Simulation summary

Compound; Symmetry; System; Method; Result; expt.
Mg2MnH7; No. 111; -; r2SCAN meta-GGA; magnetization M 0.00 μB per atom; -
La2Cu2In; No. 127; species: Si; r2SCAN meta-GGA; "energy released upon reaction with solid Si 1.52 eV/atom; first-stage gravimetric Si uptake capacity 5.4 %"; -
KAuS2; No. 15; -; HSEsol; magnetization M 0.00 μB per atom; -
Sb6O13; No. 8; -; DFT (PBE); magnetization M 0.00 μB per atom; -
Te8Se; No. 5; -; r²SCAN+rVV10; magnetization M 0.00 μB per atom; -
RbCrSe; No. 129; -; r2SCAN meta-GGA; "max. atomic moment 3.87 Bohr magnetons; μ_0M_s 0.00 T; energy of the lowest non-ferromagnetic order relative to the ferromagnetic state -350 meV per magnetic atom"; -
K2Pb2Se3; I213; -; HSE06 hybrid DFT; theoretical energy band gap 1.64 eV; -
K2W3Mo3Te6; No. 174; -; r²SCAN+rVV10; atomic volume 26.5 Å3/atom; -
MnAl2O4 spinel; Fd-3m; start: HSE06; spin-polarised G₀W₀@HSE06; height of the lowest empty d state above the conduction band bottom from one-shot GW on top of HSE06 1.71 eV; -
ScCuPb; No. 216; -; r2SCAN meta-GGA; K_0 85 GPa; -
B32 LiIn; -; -; DFT (PBE); atomic volume 20.5 Å3/atom; volume 19.53 Å³/atom (diffraction)
CaIn2Te4; No. 66; -; r2SCAN meta-GGA; "calculated density 5.31 g cm⁻³; energy above the convex hull of competing phases 36 meV atom⁻¹; E_coh 3.11 eV/atom"; -